DFT results

crystal & symmetry & system & observed & theory & remark & result \\
\hline
monoclinic NiTi$_{2}$Te$_{4}$ & C2/m, No. 12 & - & - & DFT-PBE & - & calculated density 6.86 g/cm³; ΔE vs. competing phases 54 meV per atom; cohesive energy E$_{c}$ 4.13 eV atom⁻¹; density of states at the Fermi level 0.53 per eV per atom \\
rhombohedral CoGe(BO$_{3}$)$_{2}$ & R$\bar{3}$, No. 148 & - & - & r²SCAN+U & the magnetic order is undecided & total magnetic moment per atom 0.30 μB/atom \\
orthorhombic RhTeCl & Pmmn, No. 59 & - & - & r²SCAN+rVV10 & - & total magnetic moment per atom 0.00 μB/atom \\
orthorhombic Cs$_{2}$NaLaP$_{2}$ & Ibam, No. 72 & - & - & DFT-r2SCAN & - & V/N 36.3 Å^3/atom \\
hexagonal LuSiB & P$\bar{6}$m2, No. 187 & - & - & DFT-r2SCAN & - & V/N 14.0 Å^3/atom \\
monoclinic Cs$_{2}$CdIBr$_{3}$ & Cc, No. 9 & - & - & r²SCAN+rVV10 & - & total magnetic moment per atom 0.00 μB/atom \\
monoclinic CrAs$_{2}$O$_{7}$ & P2$_{1}$/c, No. 14 & - & - & r²SCAN+U & - & calculated density 3.39 g/cm³ \\
CoH3TeO6 & P63 & - & - & r²SCAN+rVV10 & - & ΔE$_{f}$ -1.10 eV atom⁻¹ \\
α-AlF$_{3}$ & R$\bar{3}$c, No. 167 & - & band gap = 11.0 eV (approximate value) & DFT-HSE06 & - & calculated E$_{gap}$ 10.52 eV \\
Na2Ir3B5 & C2 & - & - & DFT-PBE & - & calculated density 8.00 g/cm³; ΔE vs. competing phases 15 meV per atom; cohesive energy E$_{c}$ 5.74 eV atom⁻¹; density of states at the Fermi level 0.18 per eV per atom \\
CsTe & Pm-3m & - & - & DFT-PBE & - & largest site-resolved magnetic moment 0.85 Bohr magnetons; magnetization 0.12 T; magnitude of the spin polarization at the Fermi level 85 %; FM stabilisation energy against the most favourable competing order 34 meV per magnetic atom \\
cubic YCu$_{4}$In & F$\bar{4}$3m, No. 216 & - & - & DFT-PBE & - & calculated density 7.96 g/cm³; ΔE vs. competing phases -29 meV per atom; cohesive energy E$_{c}$ 3.72 eV atom⁻¹; density of states at the Fermi level 0.05 per eV per atom \\
orthorhombic ZrTi$_{3}$Be$_{3}$Si$_{3}$ & Amm2, No. 38 & - & - & DFT-r2SCAN & - & compression modulus 141 GPa \\
tetragonal CaCoN & P4$_{2}$/mmc, No. 131 & - & - & DFT-PBE & - & calculated density 4.19 g/cm³; ΔE vs. competing phases -70 meV per atom; cohesive energy E$_{c}$ 4.67 eV atom⁻¹; density of states at the Fermi level 0.16 per eV per atom \\
NpCoB4 & Pbam & - & - & PBEsol, Reuss's bound at 300 K & - & Reuss-averaged bulk modulus at 300 K (PBEsol) 234.9 GPa \\
orthorhombic GeTe$_{2}$ & Pna2$_{1}$, No. 33 & - & GeTe2 (amorphous): optical gap = 0.85 eV (film, as-deposited by vacuum evaporation, Tauc plot) & HSEsol & - & calculated E$_{gap}$ 0.74 eV \\
orthorhombic CaGe$_{2}$F$_{6}$ & Pnnm, No. 58 & - & - & DFT-PBE & - & calculated E$_{g}$ (direct) 4.92 eV \\
rhombohedral Ba$_{3}$Fe$_{2}$RuO$_{9}$ & R3m, No. 160 & - & - & DFT-r2SCAN & - & V/N 13.4 Å^3/atom \\
L12 ScIn$_{3}$ & - & - & - & DFT-r2SCAN & - & elastic shear modulus 23 GPa; elastic modulus (E) 61 GPa \\
monoclinic Na$_{4}$EuSi$_{2}$Te$_{6}$ & C2, No. 5 & - & - & DFT-PBE & - & ΔE$_{f}$ -0.78 eV atom⁻¹ \\
rhombohedral K$_{2}$TlH$_{3}$S$_{3}$ & R3, No. 146 & start: HSE06 & - & G0W0 from HSE06 & - & smallest direct quasiparticle gap from G0W0 on top of HSE06 4.96 eV; smallest vertical gap relative to the band gap E$_{g}$, both from HSE06-based G₀W₀ 0.42 eV \\
NbMnBe & P-62m & - & - & DFT-r2SCAN & - & calculated density 6.71 g/cm³; ΔE vs. competing phases -23 meV per atom; cohesive energy E$_{c}$ 4.64 eV atom⁻¹; density of states at the Fermi level 0.38 per eV per atom \\
monoclinic Ra$_{4}$SrUO$_{8}$ & C2/m, No. 12 & - & - & DFT-HSE06 & - & calculated E$_{gap}$ 3.48 eV \\
orthorhombic CaO$_{6}$ & Fddd, No. 70 & - & - & DFT-r2SCAN & - & largest site-resolved magnetic moment 0.31 Bohr magnetons; magnetization 0.00 T; FM stabilisation energy against the most favourable competing order -1.5 meV per magnetic atom \\
orthorhombic GdPdGa$_{2}$ & Cmcm, No. 63 & - & - & DFT-r2SCAN & - & total magnetic moment per atom 1.83 μB/atom \\
ScGa2 & Cmmm & - & - & DFT-r2SCAN & - & compression modulus 82 GPa \\
Ca2BN2(N3) & R-3m & - & - & r²SCAN+rVV10 & - & V/N 15.2 Å^3/atom \\
RhSbTe & P213 & - & - & DFT-PBE & - & V/N 22.7 Å^3/atom \\
triclinic Si$_{4}$H$_{11}$Cl$_{3}$ & P1, No. 1 & - & - & r²SCAN+D4 & - & calculated density 1.29 g/cm³ \\
monoclinic Ba$_{4}$HgCdP$_{4}$ & Cm, No. 8 & - & - & DFT-r2SCAN & - & r2SCAN electronic dielectric constant 9.58 \\
Na2S2O7 & C2 & - & Na2S2O7 (P-1): volume = 12.47 Å³/atom (diffraction) & DFT-r2SCAN & - & V/N 13.4 Å^3/atom \\
Ti2Co4CdSn & R-3m & - & - & DFT-r2SCAN & - & total magnetic moment per atom 0.00 μB/atom \\